* alpha-lithium oxide, cadmium on the lithium site (Cd_Li), with 3.85% cadmium: DFT (r2SCAN) unit-cell edge length a 4.704 Å, relative change in mean atomic volume 8.341 %
* tetragonal Ba2Nb5O9 in P4/mmm: DFT (r2SCAN) unit-cell edge length a 4.178 Å, c lattice constant 12.25 Å; vs experimental value: a = 4.171, c = 12.226 Å (diffraction)
* W5Ag, thin (010)-oriented layer, slab thickness ca. 14 Å, Miller indices {100} referred to the underlying cubic lattice: DFT (PBEsol) unit-cell edge length a 4.535 Å, b lattice parameter 4.539 Å, mean NN distance 2.674 Å, vertical distance between the top and bottom atoms 12.07 Å
* orthorhombic Pd3Bi in Pmma: DFT (r2SCAN) unit-cell edge length a 9.477 Å, b lattice parameter 5.800 Å, c lattice constant 5.028 Å; vs experimental value: a = 9.393, b = 5.752, c = 4.954 Å (cell quoted from ICSD entry 58839, on the paper's own axes)
* β-iron disilicide: DFT (r2SCAN) unit-cell edge length a 9.819 Å, b lattice parameter 7.703 Å, c lattice constant 7.754 Å; vs experimental value: a = 9.879, b = 7.799, c = 7.839 Å (on the paper's own axes)
* orthorhombic Mg2Cr2Fe4B7C in Fmm2, mid pair: DFT (PBEsol) unit-cell edge length a 5.782 Å, b lattice parameter 11.51 Å, c lattice constant 16.99 Å, shortest C···C pair distance d_min 2.894 Å
* FeCo2Al4 in I4/mmm: DFT (PBEsol) unit-cell edge length a 5.619 Å, c lattice constant 5.636 Å
* chalcopyrite copper aluminum diselenide, tellurium on the aluminum site (Te_Al), with 10% tellurium: DFT (PBEsol) unit-cell edge length a 5.578 Å, c lattice constant 11.16 Å, mean distance between the dopant and its 4 nearest neighbours 2.821 Å, relative change in mean atomic volume 2.005 %
* trigonal Ti5NbC3N3 in P3m1, phosphorus on the nitrogen site (P_N) (site 3 of 3), 1 in every 12 substituted: DFT (r2SCAN) unit-cell edge length a 3.067 Å, c lattice constant 15.09 Å, mean distance between the dopant and its 6 nearest neighbours 2.312 Å, relative change in mean atomic volume 2.367 %
* orthorhombic indium monosulfide in Pnnm, tellurium on the sulfur site (Te_S), 1 in every 16 substituted: DFT (r2SCAN) unit-cell edge length a 4.758 Å, b lattice parameter 10.73 Å, c lattice constant 3.993 Å, mean distance between the dopant and its 3 nearest neighbours 2.819 Å, relative change in mean atomic volume 2.611 %
* LaNbSi3 in P63/mmc: DFT (r2SCAN) unit-cell edge length a 6.220 Å, c lattice constant 5.838 Å
* hexagonal Ba3Sr3Ca in P63/m, sodium on the calcium site (Na_Ca), with 16.7% sodium: DFT (r2SCAN) unit-cell edge length a 11.53 Å, c lattice constant 7.097 Å, mean distance between the dopant and its 12 nearest neighbours 4.312 Å, relative change in mean atomic volume 0.077 %
* trigonal BaLaAl2Ge2 in P-3m1, gallium on the aluminum site (Ga_Al), 1 in every 8 substituted: DFT (r2SCAN) unit-cell edge length a 4.290 Å, c lattice constant 9.779 Å, mean distance between the dopant and its 3 nearest neighbours 2.532 Å, relative change in mean atomic volume -0.034 %
* Ba2MgAu3Zn4 in P-4m2, Mn substituting for Mg, 1 in 4: DFT (r2SCAN) unit-cell edge length a 4.464 Å, c lattice constant 11.51 Å, mean distance between the dopant and its 4 nearest neighbours 2.666 Å, relative change in mean atomic volume -0.561 %
* hexagonal Ti2InN in P63/mmc, hydrogen on the nitrogen site (H_N), 1 in every 8 substituted: DFT (r2SCAN) unit-cell edge length a 3.096 Å, c lattice constant 13.93 Å, mean distance between the dopant and its 6 nearest neighbours 2.121 Å, relative change in mean atomic volume 0.717 %
* cubic ZnIn7 in Fm-3m: DFT (r2SCAN) unit-cell edge length a 9.255 Å